Formula & Symmetry & System & Theory & Atomic volume [A^3/atom] & measured \\
\hline
AgRhS$_{2}$ & R$\bar{3}$m, rhombohedral & - & r2SCAN+rVV10 & 19.1 & - \\
Ca$_{2}$MnO$_{3}$ & P$\bar{3}$m1, trigonal & - & r2SCAN+U & 12.8 & - \\
Co$_{5}$Sc$_{2}$O$_{12}$ & P$\bar{1}$, triclinic & - & DFT (PBE) & 10.5 & - \\
tin monoxide & R3c, rhombohedral & - & optB86b-vdW & 20.1 & SnO (P4/nmm): volume 18.13 Å³/atom (296 K, diffraction) \\
SrIrO3 & R-3c & - & DFT (r2SCAN) & 12.3 & - \\
Dy$_{3}$Ir$_{3}$Sb$_{2}$ & Cmcm, orthorhombic & - & DFT (PBE) & 21.6 & - \\
Ba$_{2}$Mn$_{4}$GeP$_{3}$ & P4mm, tetragonal & - & DFT (r2SCAN) & 21.6 & - \\
NpRuB$_{4}$ & Pbam, orthorhombic & - & DFT (r2SCAN) & 10.3 & - \\
CsNdTe$_{2}$ & P6$_{3}$/mmc, hexagonal & - & DFT (PBE) & 42.3 & CsNdTe2 (R-3m): volume 40.78 Å³/atom (diffraction) \\
KPdO(PO4) & C2/m & - & r2SCAN+rVV10 & 14.5 & - \\
BaCr(CO$_{3}$)$_{2}$ & I4/m, tetragonal & - & r2SCAN+U & 14.4 & - \\
Y3Co4Si11 & P4mm & - & DFT (r2SCAN) & 14.9 & - \\
RbScBr3 & P63/mmc & - & r2SCAN+rVV10 & 30.9 & - \\
PuRu$_{2}$Si$_{2}$ & I4/mmm, tetragonal & - & DFT (PBE) & 16.9 & - \\
BaNiMn2O6 & Cmcm & - & DFT (PBE) & 13.6 & - \\
strontium iron tungstate & P1, triclinic & - & r2SCAN+U & 12.7 & Sr2FeWO6 (P21/c): volume 12.57 Å³/atom (diffraction) \\
BiMgO$_{2}$Cl & P4mm, tetragonal & - & r2SCAN+rVV10 & 17.7 & - \\
PbZrF6 & Cmme & - & DFT (PBE) & 14.7 & - \\
Sr$_{2}$CuTaO$_{6}$ & C2/m, monoclinic & - & DFT (r2SCAN) & 12.2 & - \\
Re$_{5}$BC$_{2}$ & P3m1, trigonal & - & DFT (r2SCAN) & 11.3 & - \\
CsZnGaS$_{3}$ & P222$_{1}$, orthorhombic & - & DFT (r2SCAN) & 24.2 & - \\
CeZr4N5 & R-3m & - & DFT (PBE) & 12.8 & - \\
melilite-type Ca$_{2}$ZnGe$_{2}$O$_{7}$ & - & - & DFT (r2SCAN) & 13.6 & volume 13.66 Å³/atom (diffraction) \\
WCr3B4 & Imm2 & no spin & DFT (PBE) & 8.9 & - \\
LiBeH$_{3}$ & Cc, monoclinic & - & DFT (r2SCAN) & 8.4 & LiBeH3 (Pnma): volume 6.30 Å³/atom (diffraction) \\
GeH$_{2}$F$_{2}$ & Fmm2, orthorhombic & - & rev-vdW-DF2 & 13.2 & - \\
Li$_{2}$CuTaSe$_{4}$ & P$\bar{4}$2m, tetragonal & - & r2SCAN+rVV10 & 26.6 & - \\
Al$_{3}$B$_{2}$P$_{4}$O$_{16}$(PO$_{4}$) & I$\bar{4}$, tetragonal & - & DFT (r2SCAN) & 12.8 & - \\
YNiAl$_{4}$Si$_{2}$ & R$\bar{3}$m, rhombohedral & - & DFT (PBE) & 18.3 & - \\
CuSO4 & C2/c & - & DFT (r2SCAN) & 12.8 & CuSO4 (Pnma): volume 11.36 Å³/atom (diffraction) \\
Ca$_{2}$CO$_{4}$ & Pnma, orthorhombic & - & hybrid DFT (HSE06) & 10.5 & volume 9.22 Å³/atom (diffraction) \\
2H-barium manganite & P6$_{3}$/mmc, hexagonal & - & PBE+U & 14.2 & volume 13.54 Å³/atom (diffraction) \\